First-principles data

| Formula | Space group | System | Theory | Remark | Result | measured |
|---|---|---|---|---|---|---|
| CsCl-type YMg | - | - | PBEsol | - | C$_{44}$ 40.44 GPa; ν$_{VRH}$ 0.286 | C44 = 39 GPa |
| In2AlN3 | Imm2 | - | LDA | doubtful | directional harmonic mean hole mass ⟨1/m$_{h}$*⟩⁻¹ 0.291 m0 | - |
| antifluorite Be$_{2}$C | - | - | PBEsol | - | Voigt–Reuss–Hill shear modulus 238.4 GPa; E$_{VRH}$ 516.9 GPa; C$_{11}$ 583.0 GPa; C$_{12}$ 19.30 GPa; C$_{44}$ 213.1 GPa | Young's modulus = 314 GPa (antifluorite, 273 K) |
| K4ZnP2 | R-3m | - | PBEsol | - | heat of formation -0.38 eV/atom | - |
| cubic ZnSe | - | - | LDA | - | Voigt–Reuss–Hill shear modulus 30.94 GPa; E$_{VRH}$ 81.25 GPa; C$_{11}$ 97.87 GPa; C$_{12}$ 59.71 GPa; C$_{44}$ 42.78 GPa | shear modulus = 28.9 GPa (polycrystal, ultrasonic pulse-echo overlap), Young's modulus = 70.97 GPa, C11 = 86.4 GPa (cubic), C12 = 48.8 GPa (298 K), C44 = 44.1 GPa (298 K) |
| Ta$_{2}$NbB$_{6}$ | R$\bar{3}$m | - | PBE | - | calculated VBM–CBM gap 0.00 eV | - |
| GaAl$_{2}$P$_{2}$Sb | I$\bar{4}$m2 | cell parameters taken from GaAl$_{2}$P$_{2}$As | PBEsol+D3(BJ) | - | directional harmonic mean hole mass ⟨1/m$_{h}$*⟩⁻¹ 0.242 m0 | - |
| CuBr | P6$_{3}$mc | - | PBEsol | - | Θ$_{D}$ (elastic) 184.2 K | CuBr (F-43m): Debye temperature = 207 K (300 K) |
| ZrPd$_{2}$Si$_{2}$ | I4/mmm | - | LDA | - | cell volume per atom 15.2 Å³/atom | - |
| diamond (C) | - | +1.6% strain applied along the [001] axis | PBE+D2 | - | directional harmonic mean hole mass ⟨1/m$_{h}$*⟩⁻¹ 0.342 m0; strain-induced change in total energy 4.642 meV per atom; uniaxial stress (+ tensile, − compressive) 16.55 GPa | unstrained C (diamond, Fd-3m): hole mass = 1.1 m_e (300 K) |
| rock-salt ZnO | Fm$\bar{3}$m | - | HSE06 | - | calculated min. direct gap 3.762 eV | ZnO (wurtzite, P63mc): band gap = 3.37 eV |
| Mg$_{6}$Sb$_{3}$As | Cm | - | PBEsol | - | average distance d$_{avg}$ from Sb to the 7 nearest atoms 2.931 Å; average distance d$_{avg}$ from As to the 7 nearest atoms 2.833 Å | - |